Calculated properties

At the vdW-DF-cx level, 2H-MoTe2 (+2.4% uniaxial strain along [1-100]) shows an average volume per atom of 25.5 A^3/atom. Measurements on unstrained MoTe2 (P63/mmc) find a volume of 24.96 Å³/atom (diffraction).
At the PBE level, HfZr2TaO8 (space group Amm2, #38) shows an average volume per atom of 11.3 A^3/atom.
At the MACE-MPA-0 (machine-learned potential) level, Ga2AlPAs2 (space group P3m1, #156) (+1.2% uniaxial strain along [0001]) shows an average volume per atom of 22.7 A^3/atom.
At the PBE level, ordered GeZr0.5Ti0.5O4 (space group P2, #3) (-1.5% biaxial strain in the (001) plane) shows an average volume per atom of 11.9 A^3/atom.
At the PBE level, H2ZrTeO6 (space group R-3, #148) shows an average volume per atom of 9.4 A^3/atom.
At the r2SCAN level, Sc6Cr2CN (space group Fm-3m) shows an average volume per atom of 18.4 A^3/atom.
At the MACE-MPA-0 (machine-learned potential) level, ordered Cd0.5Zn0.5SnO3 (space group R3, #146) shows an average volume per atom of 12.7 A^3/atom.
According to PET-OMat-S (machine-learned potential), NbVO5 (space group Cm, #8) (at 12 GPa) has an average volume per atom of 12.6 A^3/atom.
At the PET-OMat-S (machine-learned potential) level, ordered AlAs0.25P0.75 (space group P-43m, #215) shows an average volume per atom of 21.5 A^3/atom.
At the PET-OMat-S (machine-learned potential) level, VPtTe4 (space group P2/m, #10) (at 2 GPa) shows an average volume per atom of 25.6 A^3/atom.
At the PBEsol level, ordered TiSi0.5Ge0.5 (space group P-6m2, #187) (-1.6% biaxial strain in the (0001) plane) shows an average volume per atom of 16.7 A^3/atom.
At the LDA level, ordered PbSe0.2Te0.8 (space group R-3m, #166) (-3% uniaxial strain along [11-20]) shows an average volume per atom of 30.6 A^3/atom.
At the LDA level, wurtzite CdSe (space group P6_3mc, #186) (+3% uniaxial strain along [11-20]) shows an average volume per atom of 27.5 A^3/atom. Experiment gives unstrained CdSe (P63mc) a volume of 28.05 Å³/atom (diffraction).
At the LDA level, ordered In0.5Ga0.5SbN2 (space group Pm, #6) shows an average volume per atom of 16.1 A^3/atom.
At the PBE level, Ga3P2Sb (space group P3m1) shows an average volume per atom of 23.7 A^3/atom.
According to MACE-MPA-0 (machine-learned potential), IrMnCoSi (space group F-43m, #216) has an average volume per atom of 12.5 A^3/atom.
According to PBE, ordered Hg0.5Zn0.5S (space group R3m, #160) (+3% biaxial strain in the (0001) plane) has an average volume per atom of 24.3 A^3/atom.
According to PET-OMat-S (machine-learned potential), ordered Sn0.25Ge0.75 (space group P6_3mc, #186) has an average volume per atom of 27.1 A^3/atom.
At the PBE+D3(BJ) level, HfMo2ReS8 (space group P3m1, #156) shows an average volume per atom of 18.2 A^3/atom.
According to SevenNet-l3i5+D3(BJ) (machine-learned potential), LaScCr2O6 (space group R3) (at 5 GPa) has an average volume per atom of 11.2 A^3/atom.
At the PBE level, Y3Mn8B6 (space group Fmmm, #69) shows an average volume per atom of 12.1 A^3/atom.
At the LDA level, ordered ZnS0.5Se0.5 (space group P3m1, #156) (+3% biaxial strain in the (0001) plane) shows an average volume per atom of 21.1 A^3/atom.
At the LDA level, LuNbO2Se2 (space group P-4m2, #115) shows an average volume per atom of 18.4 A^3/atom.
According to PBE, CuIn3 (space group R-3m, #166) has an average volume per atom of 23.4 A^3/atom.
According to PBEsol, wurtzite AlSb (space group P63mc) has an average volume per atom of 29.1 A^3/atom. In experiments on AlSb (F-43m), the volume is 28.86 Å³/atom (diffraction).
At the GFN1-xTB (tight binding) level, ordered Si0.5Ge0.5 (space group P-3m1, #164) (+4.5% biaxial strain in the (0001) plane) shows an average volume per atom of 24.8 A^3/atom.
At the r2SCAN level, GeScSbSe4 (space group I-4m2, #119) (-2.4% uniaxial strain along [001]) shows an average volume per atom of 24.4 A^3/atom.
According to SevenNet-l3i5 (machine-learned potential), LaBiSc2O6 (space group P3m1) has an average volume per atom of 14.0 A^3/atom.
At the LDA level, MgHgZnTe3 (space group P3m1, #156) (-4.5% biaxial strain in the (0001) plane) shows an average volume per atom of 28.9 A^3/atom.
At the PBEsol level, Li2NiIn (space group F-43m, #216) (+2.4% biaxial strain in the (111) plane) shows an average volume per atom of 14.9 A^3/atom.
According to SevenNet-0 (machine-learned potential), ordered In0.75Al0.25Sb (space group Pmm2, #25) has an average volume per atom of 34.9 A^3/atom.
At the PBEsol level, Au3Cu3Sn2 (space group Amm2, #38) (-4.5% uniaxial strain along [010]) shows an average volume per atom of 16.4 A^3/atom.